Within revTPSS, tantalum metal (Ta) [Fm-3m] is found to have a volume of 18.3 Å³/atom. Experimentally, Ta (P-421m) has a volume of 18.41 Å³/atom (diffraction). SnCSi2O8 [P3] was studied in MACE-MPA-0+D3(BJ) (machine-learned potential), where its volume equals 15.0 Å³/atom. Within DFT-PBEsol, Sc3InGa2N6 [C2/c] is found to have a volume of 10.9 Å³/atom. Pt3PdGeSi3 [Pm] (under biaxial strain of +0.8% in the (001) plane) was studied in DFT-PBE, where its volume equals 15.8 Å³/atom. Within Stillinger-Weber (force field), CdZn3S3Se [R3m] (under biaxial strain of +3% in the (0001) plane) is found to have a volume of 22.7 Å³/atom. Within PBE+D3(BJ), MoReSe4 [P-6m2] (under 4.5 GPa) is found to have a volume of 18.1 Å³/atom. t-hafnium dioxide (+2.4% [001] uniaxial strain) was studied in MACE-MPA-0+D3(BJ) (machine-learned potential), where its volume equals 11.2 Å³/atom. Experimentally, unstrained HfO2 (P21/c) has a volume of 11.53 Å³/atom (diffraction). cubic germanium monotelluride was studied in SevenNet-l3i5 (machine-learned potential), where its volume equals 27.2 Å³/atom. As measured, it has a volume of 27.27 Å³/atom (diffraction). Within DFT-PBEsol, BaSrNbTiO6 [P4mm] (-1.2% biaxial strain in the (001) plane) is found to have a volume of 12.6 Å³/atom. Within SevenNet-l3i5+D3(BJ) (machine-learned potential), zinc tin trioxide (ZnSnO3) [R3m] is found to have a volume of 12.1 Å³/atom. InGa2BN4 [P3m1] was studied in DFT-PBE, where its volume equals 11.3 Å³/atom. Within DFT-PBE, CeLiBi [F-43m] is found to have a volume of 26.6 Å³/atom. Within SevenNet-0 (machine-learned potential), Cs4GaNbCl12 [R-3m] is found to have a volume of 34.8 Å³/atom. Within DFT (LDA), ZrTiN2Cl2 [Pmm2] is found to have a volume of 17.1 Å³/atom. Zr5CuPb3 [P6_3/mcm] (under biaxial strain of +0.5% in the (0001) plane) was studied in DFT-PBE, where its volume equals 22.3 Å³/atom. CuI [P3m1] (+1% biaxial strain in the (0001) plane) was studied in MACE-MPA-0+D3(BJ) (machine-learned potential), where its volume equals 25.7 Å³/atom. Experimentally, unstrained CuI (F-43m) has a volume of 29.08 Å³/atom (diffraction). Within GFN1-xTB (tight binding), β-gallia [C2/m] (under biaxial strain of +1% in the (001) plane) is found to have a volume of 11.3 Å³/atom. Experimentally, unstrained Ga2O3 (C2/m) has a volume of 10.44 Å³/atom (273 K, diffraction). Within PET-OMat-S (machine-learned potential), LiBiI4 [Imma] (under biaxial strain of +0.5% in the (001) plane) is found to have a volume of 41.0 Å³/atom. Sr2HfTiO6 [Pmm2] (-3% biaxial strain in the (100) plane) was studied in DFT-PBEsol, where its volume equals 12.3 Å³/atom. Y2ScInN4 [I4/mmm] was studied in PET-OMAD-S+D3(BJ) (machine-learned potential), where its volume equals 12.9 Å³/atom. Within PET-OMat-S (machine-learned potential), CdCrSeTe [R3m] is found to have a volume of 29.7 Å³/atom. Within DFT-PBE, B1 caesium hydride is found to have a volume of 33.3 Å³/atom. Experiment gives it a volume of 32.40 Å³/atom (diffraction). Within PET-OMat-S (machine-learned potential), K2LiTe3 [Cmcm] is found to have a volume of 36.5 Å³/atom. Within DFT (r2SCAN), AgGaS2 [Amm2] is found to have a volume of 19.6 Å³/atom. When AgGaS2 (I-42d) is measured, the volume is 21.30 Å³/atom (diffraction).